{"formula": "barium orthovanadate", "sg": "R-3m", "case": "Ti_V defect, 1 in every 4 substituted", "xc": "DFT (LDA)", "remark": "doubtful: the cells may differ in a second way, such as a distortion that only some of them made, so their differences needn't come from the stated change", "calculated maximum gap around the Fermi energy [eV]": 3.534, "calculated E_gap (HOMO-LUMO) [eV]": 0.000, "experiment": "undoped Ba3V2O8 (rhombohedral, R-3m): optical gap = 4.0 eV (fundamental absorption boundary, optical absorption)"}
{"formula": "In6GaSb7 (indium gallium antimonide)", "sg": "P1", "case": "neutral Li_i defect, cell size N_atoms = 28", "xc": "hybrid DFT (HSE06)", "calculated maximum gap around the Fermi energy [eV]": 0.335, "calculated E_gap (HOMO-LUMO) [eV]": 0.000}
{"formula": "TaTe2H", "sg": "R3m", "xc": "MVS", "calculated maximum gap around the Fermi energy [eV]": 1.673, "calculated E_gap (HOMO-LUMO) [eV]": 1.673}
{"formula": "ordered RbCl0.75Br0.25", "sg": "I4/mmm", "case": "Ba_Rb defect (next to 2 Br and 4 Cl), 1 in every 16 substituted", "xc": "N12", "calculated maximum gap around the Fermi energy [eV]": 4.548, "calculated E_gap (HOMO-LUMO) [eV]": 0.000}
{"formula": "ordered Sc0.125Ga0.125Al0.75N", "sg": "Pm", "case": "neutral V_Al defect (site 1 of 6), cell size N_atoms = 32", "xc": "revPBE0", "remark": "doubtful: the cell, or its vacuum, may be too small for this result", "calculated maximum gap around the Fermi energy [eV]": 2.590, "calculated E_gap (HOMO-LUMO) [eV]": 2.590, "total spin magnetic moment of the cell [μB]": 1, "largest atomic spin magnetic moment [μB]": 0.542}
{"formula": "BiSb3Se4Te2", "sg": "P1", "case": "P_Sb defect (site 2 of 3), 1 in every 9 substituted", "xc": "BEEF-vdW", "calculated maximum gap around the Fermi energy [eV]": 0.705, "calculated E_gap (HOMO-LUMO) [eV]": 0.705}
{"formula": "chalcopyrite ZnSiSb2", "case": "Se_Sb defect, 1 in every 32 substituted", "xc": "hybrid DFT (HSE06)", "calculated maximum gap around the Fermi energy [eV]": 0.601, "calculated E_gap (HOMO-LUMO) [eV]": 0.000}
{"formula": "ordered Ge0.75Si0.25", "sg": "Pmma", "case": "As_Ge defect (site 1 of 3), 1 in every 24 substituted", "xc": "hybrid DFT (HSE06)", "calculated maximum gap around the Fermi energy [eV]": 0.513, "calculated E_gap (HOMO-LUMO) [eV]": 0.000}
{"formula": "ilmenite-type CuVO3", "sg": "R-3", "case": "Bi_V defect, 1 in every 8 substituted", "xc": "DD-r2SCANH", "calculated maximum gap around the Fermi energy [eV]": 0.267, "calculated E_gap (HOMO-LUMO) [eV]": 0.000, "total spin magnetic moment of the cell [μB]": 2, "largest atomic spin magnetic moment [μB]": 0.460}
{"formula": "MgZnSiO4", "sg": "Pmc21", "case": "Li_Mg defect, 1 in every 4 substituted", "xc": "DD-r2SCANH", "calculated maximum gap around the Fermi energy [eV]": 4.960, "calculated E_gap (HOMO-LUMO) [eV]": 1.530, "total spin magnetic moment of the cell [μB]": 1, "largest atomic spin magnetic moment [μB]": 0.355}
{"formula": "K3MoO3F3", "sg": "R3", "case": "Ta substituting for Mo, 25% Ta", "xc": "hybrid DFT (HSE06)", "calculated maximum gap around the Fermi energy [eV]": 3.646, "calculated E_gap (HOMO-LUMO) [eV]": 1.595, "total spin magnetic moment of the cell [μB]": 1, "largest atomic spin magnetic moment [μB]": 0.350}
{"formula": "Sr2CrNbO6", "sg": "C2/m", "xc": "hybrid DFT (HSE06)", "remark": "not the ground state", "calculated maximum gap around the Fermi energy [eV]": 3.235, "calculated E_gap (HOMO-LUMO) [eV]": 3.235, "largest atomic spin magnetic moment [μB]": 2.552, "experiment": "Sr2CrNbO6 (Fm-3m): band gap = 2.36 eV (diffuse reflectance)"}